First-principles data

Calculations on tetragonal FrHgLiSe₂ (space group I4̄m2) with r²SCAN yield a volume of 29.6 Å³ per atom.

With r²SCAN, we obtain for cubic FeGaMnV (space group F4̄3m) (remark: doubtful) a net moment of 1.09 μB per atom. Experiment gives FeGaMnV (alloy, disordered L2_1-type Heusler, Fe/Mn mixed 50:50, Fm-3m) a saturation moment per atom of 0.23 μB (5 K, isothermal magnetization).

With SevenNet-l3i5 (machine-learned potential), we obtain for Al substituting for Zn (site 1 of 2) in MgZn2Te3 (space group P21) (1 in 8) a substitution energy of 0.08 eV.

Calculations on ZrTi2Te6 (space group P-31m) with LDA yield an energy of formation of -0.80 eV per atom.

With HSE06+D3(BJ), we obtain for monoclinic Hf₂STe₃ (space group C2/m) (remark: doubtful: it includes the strain energy of another functional's geometry) an energy of formation of -1.16 eV per atom.

Calculations on the (110) face of tetragonal CrIr (space group P4/mmm) (5.6 Å slab) with PBEsol+DMFT yield a calculated band gap of 0.00 eV.

Calculations on orthorhombic Al₃Hf₂Ti₂ (space group Cmmm) with PBEsol+DMFT yield a largest lasting moment of a d shell in the paramagnet of 0.203 μB, a largest instantaneous moment of a d shell of 1.634 μB and a mass enhancement of the quasiparticles of 1.147.

With HLE17, we obtain for the (001) face of tetragonal iron trialuminide (space group P4₂/mnm) (9.4 Å slab) a work function of 4.53 eV.

With mBEEF, we obtain for a film with its surfaces parallel to the (001) planes of Ag₄Au (~10 Å thick ({100} of the parent cubic lattice), outermost Ag replaced by Pd) a work function of 5.06 eV.

With GGA-PBEsol, we obtain for a neutral Cu-on-Al antisite (site 2 of 3) in IrNiCu2Al4 (space group Cmm2) (32-atom cell, from the pure elements) a defect formation energy of 0.31 eV.

Calculations on the (112̄0) face of rhombohedral AuSbSn₂ (space group R3̄m) (4.2 Å slab) with r2SCAN+SOC yield a density of states within about 0.2 eV of the Fermi level of 0.463 states/eV per atom.

Calculations on tetragonal ScSnTe (space group P4/nmm) with r²SCAN yield a lattice constant a of 4.091 Å, a lattice constant c of 9.064 Å, a density of 6.378 g/cm³, a mean distance to the nearest neighbour of 2.980 Å and a shortest distance between two atoms of 2.892 Å.

Calculations on monoclinic As₃Ir₂La₂PRu₂ (space group C2) with OFR2 (remark: doubtful: it includes the strain energy of another functional's geometry) yield an energy of formation of -0.85 eV per atom.

With r²SCAN, we obtain for Sc substituting for Cr (12-fold site) in Cr23C6 (space group Fm-3m) (1 in 23) a density of states within about 0.4 eV of the Fermi level of 0.802 states/eV per atom.

With r2SCAN+SOC, we obtain for a silicon-for-aluminum substitution (Si_Al) (site 2 of 2) in trigonal Al₄CN₃Zr₈ (space group P3̄m1) (1 in every 12 substituted) a density of states within about 0.4 eV of the Fermi level of 0.357 states/eV per atom.

With r²SCAN, we obtain for the (110) face of tetragonal Mg₂Pt₃Ta (space group P4/mmm) (8.1 Å slab) a surface energy of 1.90 J/m².

With SOGGA, we obtain for a tantalum-for-hafnium substitution (Ta_Hf) in monoclinic Hf₂N₆TiZr₃ (space group C2/m) (1 in every 6 substituted) a density of states within about 0.4 eV of the Fermi level of 0.369 states/eV per atom.

Calculations on a nitrogen-for-oxygen substitution (N_O) in rhombohedral La₃O₃Se (space group R3̄) (dopant: N, 16.7%) with PBEsol+D3(BJ) yield a net spin moment of the cell of 1 μB and a largest spin moment on one atom of 0.137 μB.

Calculations on a neutral Al-on-Ir antisite in IrCuAl6 (space group P4/mmm) (32-atom cell, from the pure elements) with r²SCAN yield a defect formation energy of 1.88 eV.

Calculations on the (010) face of monoclinic trivanadium tetrasulfide (space group C2/m) (7.9 Å slab) with SOGGA (remark: not the ground state; doubtful: it includes the strain energy of another functional's geometry) yield a surface energy of 1.32 J/m².

With BEEF-vdW, we obtain for orthorhombic BaGe₂PbRh (space group Fmm2) a volume of 24.9 Å³ per atom.

With MS-PBEl, we obtain for a barium-for-rubidium substitution (Ba_Rb) in monoclinic BeCl₃Rb (space group C2/m) (1 in every 6 substituted) a net spin moment of the cell of 1.002 μB and a largest spin moment on one atom of 0.111 μB.

Calculations on orthorhombic Ga₅N₃SSe₂ (space group Pmm2) with r²SCAN yield an energy of mixing from Ga5N3Se3 and Ga5N3S3 in the Pmm2 structure of 15.10 meV/atom.

Calculations on a sheet of LaFAt2 (space group R3m) (3 layers) with rVV10 (remark: doubtful: the result may have an error that comes from the set-up or the analysis) yield an electron affinity of 3.82 eV.